Compound  Space group  Case  Functional  Remark  Atomic volume [Å³ per atom]  measured
PbGe2  C2/m  -  r2SCAN  -  28.4  -
TiNb2Al9  Fmmm  at 2.5 GPa  PBEsol  -  15.3  -
Ir₄Cu₃ intermetallic  R3, no. 146  20 GPa  r2SCAN  -  12.4  -
Sn4TiS4Se6  P3m1  +2.25% biaxial strain in the (0001) plane  r2SCAN+D3(BJ)  -  24.8  -
BaNa2La  P4/mmm  -  PET-OMAD-S (machine-learned potential)  -  39.6  -
In₂ScTe₂S₂  Cm, no. 8  -  HISS  -  27.0  -
hafnium zirconium sulfide HfZrS₄  C2/m, no. 12  uniaxial strain ε = -4.5% along [010]  LDA  -  20.9  -
Zr₅VAu₂ intermetallic  P4̄m2, no. 115  -  PBEsol  not the ground state  19.2  -
niobium oxide NbO  Pm3̄m, no. 221  uniaxial strain ε = +1% along [111]  PET-OMat-S (machine-learned potential)  -  12.9  unstrained NbO (Pm-3m): volume 12.44 Å³/atom (diffraction)
tantalum nitride Ta₄N₃  I4/mmm, no. 139  uniaxial strain ε = +1.6% along [001]  r2SCAN  -  11.9  -
In₂MgSiO₆  R3̄, no. 148  -  PBEsol  -  10.3  -
MgPb2ZnTe4  R3m  -  MACE-MPA-0 (machine-learned potential)  -  39.1  -
GeSH₂  Cm, no. 8  -  r2SCAN+rVV10  doubtful: it relaxed to a cell whose proportions differ from the given one's by over 8%  19.2  -
1T-CoTe₂  -  -  LDA  -  21.1  CoTe2 (Pnnm): volume 21.60 Å³/atom (diffraction)
cesium silver selenide CsAgSe  P6₃/mmc, no. 194  -  BEEF-vdW  -  34.9  -
tungsten molybdenum carbide WMoC₂  Pmm2, no. 25  -  r2SCAN-L  -  10.5  -
B1 TiC  -  uniaxial strain ε = -1% along [111]  PET-MAD-S 1.6 (machine-learned potential)  -  10.2  unstrained TiC (Fm-3m): volume 10.13 Å³/atom (diffraction)
hafnium zinc nitride Hf₂ZnN  P6₃/mmc, no. 194  -  PBEsol  -  15.3  -
CsZn2BO3Cl2  R32  -1.5% biaxial strain in the (0001) plane  PBEsol  -  22.4  -
Si₆Ge₅C  P31m, no. 157  -  PBEsol  -  18.9  -
ZnBaBO₃F  P6̄, no. 174  (112̄0) biaxial strain, ε = +3%  PET-MAD-S 1.6 (machine-learned potential)  -  14.0  unstrained ZnBaBO3F (P-6): volume 13.59 Å³/atom (diffraction)
lutetium silicide LuSi  Cmcm, no. 63  -  vdW-DF2  -  21.1  -
CdBeGeS₃O  P1, no. 1  (010) biaxial strain, ε = -1%  MACE-MPA-0 (machine-learned potential)  -  18.8  -
Sn₃Ge₃Se₂Te₄  Cm, no. 8  3 GPa  r2SCAN+rVV10  -  26.3  -